Calculated properties

Within PBEsol, SrOs$_{2}$O$_{6}$ (P-31m, no. 162) (remark: doubtful: differences from other cells or methods may come from unequal k-meshes, smearings or other settings; without LO-TO splitting) is found to have a maximum zone-center phonon frequency (no LO-TO splitting) of 655 cm^-1. Cu$_{3}$Pt (R-3m, no. 166) was studied in PBEsol (remark: without LO-TO splitting), where its maximum zone-center phonon frequency (no LO-TO splitting) equals 259 cm^-1. Sc4Se3SCl4 (Fmm2) (+2% biaxial strain in the (001) plane) was studied in r2SCAN+D3(BJ) (remark: without LO-TO splitting), where its maximum zone-center phonon frequency (no LO-TO splitting) equals 319 cm^-1. Within PBEsol, Sn2Si7C (R3m) (+1.5% biaxial strain in the (0001) plane, other dimensions held) (remark: without LO-TO splitting) is found to have a maximum zone-center phonon frequency (no LO-TO splitting) of 708 cm^-1. vanadium(IV) sulfide (R3m, no. 160) was studied in r2SCAN+D3(BJ) (remark: without LO-TO splitting), where its maximum zone-center phonon frequency (no LO-TO splitting) equals 443 cm^-1. When VS2 (P-3m1) is measured, the highest zone-centre phonon is 390 cm⁻¹ (powder, 5 K, far-infrared absorption in a CsI pellet). W$_{3}$MoSe$_{8}$ (P-6m2, no. 187) (biaxial ε$_{∥}$ = -1.2%, (0001) plane) was studied in r2SCAN+rVV10 (remark: without LO-TO splitting), where its maximum zone-center phonon frequency (no LO-TO splitting) equals 358 cm^-1. Ag$_{2}$InGaSe$_{4}$ (I-42m, no. 121) was studied in PBEsol (remark: without LO-TO splitting), where its maximum zone-center phonon frequency (no LO-TO splitting) equals 244 cm^-1. LaLuV$_{2}$O$_{8}$ (I-4m2, no. 119) was studied in r2SCAN (remark: without LO-TO splitting), where its maximum zone-center phonon frequency (no LO-TO splitting) equals 915 cm^-1.